| formula | symmetry | system | functional | remark | result | lab value |
|---|---|---|---|---|---|---|
| Hf3Mn2Ag | P4/mmm | - | PBEsol | - | length of lattice vector a 3.119 angstrom; cell length c 10.21 angstrom; density ρ 12.59 g/cc; mean distance to the closest neighbouring atom 2.716 angstrom | - |
| C-type lutetium pyrosilicate | - | - | r2SCAN | - | length of lattice vector a 6.769 angstrom; unit cell dimension b 8.855 angstrom; cell length c 4.734 angstrom; density ρ 6.201 g/cc; mean distance to the closest neighbouring atom 1.734 angstrom; conventional unit-cell parameter β 102.0 deg | a = 6.762, b = 8.835, c = 4.711 Å (293 K, X-ray diffraction, on the paper's own axes), density 6.23 g/cm³ (thortveitite type, monoclinic) |
| V6MoFe | P4/mmm | - | r2SCAN | - | length of lattice vector a 4.180 angstrom; cell length c 5.971 angstrom; density ρ 7.282 g/cc; mean distance to the closest neighbouring atom 2.554 angstrom; shortest V–neighbor distance in the first coordination shell 2.539 angstrom; distance from V to its farthest first-shell neighbor 3.086 angstrom | - |
| ScIn2S4 | Imma | - | r2SCAN | - | length of lattice vector a 7.654 angstrom; unit cell dimension b 7.734 angstrom; cell length c 11.05 angstrom; density ρ 4.089 g/cc; mean distance to the closest neighbouring atom 2.571 angstrom | - |
| C16H11BrO | P2_1/c | - | HSE06+D3 | - | length of lattice vector a 9.143 angstrom; unit cell dimension b 8.175 angstrom; cell length c 17.61 angstrom; density ρ 1.615 g/cc; mean distance to the closest neighbouring atom 1.176 angstrom; conventional unit-cell parameter β 110.8 deg | - |
| Cs2AuBi | Cmcm | -1.5% biaxial strain in the (001) plane | HSE06 | - | length of lattice vector a 11.77 angstrom; unit cell dimension b 7.987 angstrom; cell length c 7.618 angstrom; density ρ 6.233 g/cc; mean distance to the closest neighbouring atom 3.224 angstrom; shortest Bi–neighbor distance in the first coordination shell 2.745 angstrom | - |
| HfSn2PtS8 | P3m1 | - | r²SCAN+rVV10 | - | length of lattice vector a 3.620 angstrom; cell length c 23.21 angstrom; density ρ 5.469 g/cc; mean distance to the closest neighbouring atom 2.515 angstrom; shortest Sn–neighbor distance in the first coordination shell 2.559 angstrom; distance from Sn to its farthest first-shell neighbor 2.561 angstrom | - |
| Sn5S2SeTe2 | R-3m | at 2 GPa | r2SCAN | - | length of lattice vector a 4.255 angstrom; cell length c 51.65 angstrom; density ρ 6.102 g/cc; mean distance to the closest neighbouring atom 2.967 angstrom; shortest Te–neighbor distance in the first coordination shell 3.115 angstrom; distance from Te to its farthest first-shell neighbor 3.115 angstrom | - |
| A15 V3Si | Pm-3n | -1.5% uniaxial strain along [111] | r2SCAN | - | length of lattice vector a 4.676 angstrom; density ρ 5.878 g/cc; mean distance to the closest neighbouring atom 2.407 angstrom; shortest Si–neighbor distance in the first coordination shell 2.612 angstrom; distance from Si to its farthest first-shell neighbor 2.616 angstrom; average lateral strain 0.539 % | unstrained V3Si (A15, Pm-3n): density 5.7 g/cm³; unstrained V3Si (Pm-3n): a = 4.71 Å |
| Zr2CoPtCu2Al2 | P-4m2 | - | r2SCAN | - | length of lattice vector a 4.380 angstrom; cell length c 6.297 angstrom; density ρ 8.490 g/cc; mean distance to the closest neighbouring atom 2.671 angstrom | - |
| MgSnBi2 | P4/mmm | - | r2SCAN | - | length of lattice vector a 4.071 angstrom; cell length c 6.813 angstrom; density ρ 8.250 g/cc; mean distance to the closest neighbouring atom 3.261 angstrom | - |
| Pb2AlNbO6 | Fm-3m | - | r2SCAN | - | length of lattice vector a 7.846 angstrom; density ρ 8.669 g/cc; mean distance to the closest neighbouring atom 2.104 angstrom | - |
| Fe7Cr6 | R-3m | - | PBEsol | doubtful | length of lattice vector a 4.495 angstrom; cell length c 23.95 angstrom; density ρ 8.357 g/cc; mean distance to the closest neighbouring atom 2.294 angstrom; shortest Fe–neighbor distance in the first coordination shell 2.212 angstrom; distance from Fe to its farthest first-shell neighbor 2.683 angstrom | - |
| In5Ga3As8 | Pmm2 | - | r2SCAN | - | length of lattice vector a 4.196 angstrom; unit cell dimension b 8.396 angstrom; cell length c 11.93 angstrom; density ρ 5.462 g/cc; mean distance to the closest neighbouring atom 2.533 angstrom | - |
| RuCu2O5 | I4mm | -1.6% biaxial strain in the (001) plane | rev-vdW-DF2 | - | length of lattice vector a 5.338 angstrom; cell length c 9.276 angstrom; density ρ 3.873 g/cc; mean distance to the closest neighbouring atom 1.845 angstrom; shortest Cu–neighbor distance in the first coordination shell 1.909 angstrom; distance from Cu to its farthest first-shell neighbor 1.910 angstrom | - |
| Sn2Ge2SSe3 | I4/mmm | at 3 GPa | r2SCAN | - | length of lattice vector a 5.684 angstrom; cell length c 11.41 angstrom; density ρ 5.870 g/cc; mean distance to the closest neighbouring atom 2.818 angstrom; shortest S–neighbor distance in the first coordination shell 2.779 angstrom; distance from S to its farthest first-shell neighbor 2.842 angstrom | - |